CsO$_6$SV (Pbcm); r2SCAN meta-GGA; density ρ: 3.52 g/cm3; energy relative to the most stable decomposition products: -26 meV atom⁻¹; cohesion energy: 4.92 eV per atom
C$_2$HfHg$_2$Ti$_2$ (R$\bar{3}$m); r2SCAN meta-GGA; density ρ: 10.93 g/cm3; energy relative to the most stable decomposition products: -8 meV atom⁻¹; cohesion energy: 5.27 eV per atom; electronic DOS g(E$_F$): 0.26 per eV per atom
Mg3ZnO4 (C2/m); r2SCAN meta-GGA; modulus of rigidity: 115 GPa; Young's modulus: 283 GPa
Au$_2$BaO$_4$ (I4$_1$/a); HSE06 hybrid DFT; V/N: 15 Å3/atom; vs measured: volume = 15.14 Å³/atom (diffraction)
Ba$_8$Bi$_4$Ga$_3$O$_{24}$Sc (I4/mmm), neutral vacant Bi site (Va$_\text{Bi}$); r2SCAN meta-GGA; change in net magnetic moment per vacancy: 1 Bohr magnetons
Cu$_{49}$Ge$_6$Tc (Pmm2), (001) surface plane; r2SCAN meta-GGA; r2SCAN energy change on adsorption of H$_2$O without dissociation: -0.78 eV
CaLa$_7$O$_{32}$SeTa$_7$ (P1); r2SCANh; density ρ: 7.44 g/cm3; energy relative to the most stable decomposition products: 45 meV atom⁻¹
PtAg7 (Fm-3m); r2SCAN meta-GGA; V/N: 17 Å3/atom
Ca$_7$Cu$_{17}$O$_{24}$ (Pmm2); r2SCAN+U; largest site-resolved magnetic moment: 0.69 Bohr magnetons; volume magnetization μ$_{0M}$: 0.00 T; ferromagnetic stabilization energy relative to the lowest competing magnetic order: -106 meV per magnetic atom
B$_3$Br$_3$N$_3$Sb (Pmn2$_1$); r2SCAN+rVV10; density ρ: 3.52 g/cm3; energy relative to the most stable decomposition products: 23 meV atom⁻¹; cohesion energy: 5.12 eV per atom
Ba$_4$La$_6$O$_{25}$Si$_6$ (Pm); r2SCAN meta-GGA; total magnetic moment per atom: 0.0 μ_B/atom
BiGeISe$_2$ (C2/m), (001) surface plane; r2SCAN+D4; E$_{surf}$: 0.2 J m⁻²
OSc$_4$Sn (C2/c); r2SCAN meta-GGA; V/N: 19 Å3/atom
B$_2$Eu$_2$O$_5$ (P$\bar{1}$); r2SCAN meta-GGA; Wulff-averaged surface energy: 0.61 J m⁻²; proportion of the equilibrium particle surface occupied by the dominant facet type: 36 %; flatness of the Wulff polyhedron: 1.49; elongation ratio of the Wulff shape: 1.04; sphericity of the equilibrium crystal shape: 0.85; 5 nm particle formation energy: -2.888 eV per atom
Ca$_3$O$_6$Si (Pnma), treated as non-magnetic; r2SCAN+rVV10; ΔH$_f$: -3.0 eV per atom
O$_{14}$Sc$_7$Y$_3$ (Cm), (001) surface plane; r2SCAN meta-GGA; E$_{surf}$: 1.1 J m⁻²
HfNbSi (I4/mmm); r2SCAN meta-GGA; total magnetic moment per atom: 0.0 μ_B/atom
ordered Cd$_{0.2}$Zn$_{0.8}$Te (R3m); HSE06 hybrid DFT; computed min. direct gap: 1.90 eV; bandgap calculated with spin–orbit coupling (SOC): 1.59 eV
Y3As5O12 (R3), (21-31) surface; r2SCAN meta-GGA; E$_{surf}$: 0.8 J m⁻²
Ba$_3$HfO$_5$ (P4/mmm), (210) surface plane; r2SCAN meta-GGA; E$_{surf}$: 0.9 J m⁻²
ReRh (Pnma); r2SCAN meta-GGA; electrical resistivity due to phonon scattering at 300 K in the direction of highest conductivity, calculated with r²SCAN: 13.97 μΩ-cm; ratio of the largest to the smallest principal resistivity calculated with r2SCAN: 1.32; phonon-limited resistivity at 77 K from the Ziman formula (r2SCAN): 2.04 μΩ-cm; temperature coefficient of resistivity (TCR) due to electron-phonon scattering at 300 K, calculated with r2SCAN: 0.370 % per K; Drude mean free time of electrons at 300 K from the r2SCAN functional: 11.6 fs; r2SCAN plasma frequency: 5.24 eV
CsGaSTe (Cc); HSE06 hybrid DFT; computed min. direct gap: 3.38 eV; bandgap calculated with spin–orbit coupling (SOC): 3.03 eV
Ni$_7$Pt$_4$ (P$\bar{1}$); r2SCAN meta-GGA; ΔH$_f$: -0.1 eV per atom
AlBCaO$_4$ (P2$_1$); r2SCAN meta-GGA; total magnetic moment per atom: 0.0 μ_B/atom